Calculated properties

ScCoGa5 (P4/mmm, No. 123), (100)-oriented surface, without spin polarization / r2SCAN / surface energy per unit area: 1.33 J/m^2
Ca3LaAsTe2Se (R3m) / G0W0 with spin-orbit coupling / calculated energy band gap: 1.95 eV
Mg2Cd14TeS15 (P4/mmm, No. 123) / r2SCAN / formation energy per atom: -0.80 eV atom⁻¹
Sc2Zr2Mn3Fe3Ru2 (P-6m2, No. 187) / r2SCAN / density: 7.11 g cm⁻³ / ΔE vs. competing phases: 69 meV/atom / E_coh: 4.92 eV atom⁻¹ / electronic density of states at the Fermi level N(EF): 0.68 per eV per atom
SrMnGe (P4/nmm, No. 129) / r2SCAN+rVV10 / net magnetization: 0.00 μB/atom
Pd4P5S3 (P21, No. 4), (010)-oriented surface, slab: large / learned potential, on a structure that it relaxed and DFT didn't / machine-learning force field (MLFF) adsorption energy ΔE_ads of H at a geometry relaxed only with the MLFF: -1.05 eV / machine-learning force field (MLFF) adsorption energy ΔE_ads of S at a geometry relaxed only with the MLFF: -0.22 eV / MLIP-predicted adsorption energy difference (H minus S) at the MLIP-optimized geometry without DFT reoptimization: -0.84 eV
Ra9Hg2Se9 (I4/mmm) / DD-r2SCANH with r2SCAN's spin-orbit coupling / calculated energy band gap: 1.93 eV
RbAu5 (P6/mmm, No. 191) / r2SCAN / density: 13.47 g cm⁻³ / ΔE vs. competing phases: -43 meV/atom / E_coh: 3.19 eV atom⁻¹ / electronic density of states at the Fermi level N(EF): 0.22 per eV per atom
CuIr8O18 (P2/m, No. 10) / r2SCAN (remark: the magnetic order is undecided) / largest atomic magnetic moment: 0.25 μB / μ_0M_s: 0.00 T / magnitude of the spin polarisation P at the Fermi energy: 0.00 % / energy gain of the FM state over the most stable alternative spin configuration: -3 meV per magnetic atom
L12 FeNi3 / r2SCAN / density: 8.87 g cm⁻³ / ΔE vs. competing phases: -29 meV/atom / E_coh: 4.79 eV atom⁻¹ / electronic density of states at the Fermi level N(EF): 0.61 per eV per atom
FePd13 (C2/m, No. 12) / r2SCAN / formation energy per atom: 0.03 eV atom⁻¹
Mg22SnTe24 (P-42m) / r2SCAN+rVV10 / formation energy per atom: -0.97 eV atom⁻¹
Au2Zr5N4 (P63/mmc) / r2SCAN / net magnetization: 0.00 μB/atom
Cs2PoTeO6 (Fm-3m, No. 225) / r2SCAN / average volume per atom: 15.4 Å³ per atom
NiPtAl2 (Fm-3m, No. 225), (211)-oriented surface, without spin polarization / r2SCAN / E_vac − EF: 4.59 eV
Cd5OS4 (I-4m2) / HSE06 / calculated energy band gap: 1.72 eV
GeO2 (C2/c, No. 15) / r2SCAN / density: 4.32 g cm⁻³ / ΔE vs. competing phases: 62 meV/atom / E_coh: 4.94 eV atom⁻¹ [measured: GeO2 (phase not stated): density = 4.25 g/cm³; GeO2 (tetragonal, P42/mnm): cohesive energy = 4.9919 eV per atom (0 K)]
BiBO3 (R-3c, No. 167) / DD-r2SCANH with spin-orbit coupling / calculated energy band gap: 3.74 eV
Co18Ni14IrCu7 (R3m, No. 160), (0001)-oriented surface / RPBE / Ead of C using RPBE: 2.67 eV
Cu(NO3)2 (Pmn21, No. 31), (010)-oriented surface / r2SCAN+U+rVV10 / surface energy per unit area: 0.19 J/m^2
NiPd2Hg2Al2 (Cmmm, No. 65), (010)-oriented surface / the study of adsorption in HSE06+D4 (starting from r2SCAN's structures) / O* adsorption energy ΔE_ads (hybrid DFT, HSE06+D4): 2.45 eV
Mg7Ga8SnSe12S8 (Pc) / HSE06+D3 / calculated band gap in the presence of spin-orbit coupling: 0.73 eV / density: 4.38 g cm⁻³ / ΔE vs. competing phases: 34 meV/atom
orthorhombic LaGaO3 / G₀W₀@r2SCAN / quasi-particle gap from single-shot GW: 5.92 eV [measured: band gap = 4.4 eV]
Li3Mg2NbO6 (Fddd, No. 70) / HSE06 / calculated Eg^dir: 5.42 eV / calculated band gap in the presence of spin-orbit coupling: 5.41 eV / density: 3.82 g cm⁻³ / ΔE vs. competing phases: 20 meV/atom
CsBOTe (R-3c, No. 167) / r2SCAN+rVV10 / formation energy per atom: -1.49 eV atom⁻¹
Li10Lu10O19 (P2, No. 3), (010)-oriented surface / r2SCAN / surface energy per unit area: 0.78 J/m^2
TlYSe2 (P63/mmc) / HSE06+D3 / formation energy per atom: -1.59 eV atom⁻¹
NaLi3TiTeSe3 (Pnma, No. 62) / HSE06 / calculated energy band gap: 2.72 eV
TaPt9In2 (P-3m1, No. 164) / r2SCAN / elastic shear modulus: 88 GPa / E: 234 GPa
C16 Zr2Ni / r2SCAN / formation energy per atom: -0.30 eV atom⁻¹ [measured: formation enthalpy = -93.61 kJ/mol (298 K, direct synthesis calorimetry)]
W3Al (P4/nmm, No. 129) / r2SCAN / B0: 250 GPa
CdNiPd3O8 (R-3m) / r2SCAN+U / elastic shear modulus: 55 GPa / E: 140 GPa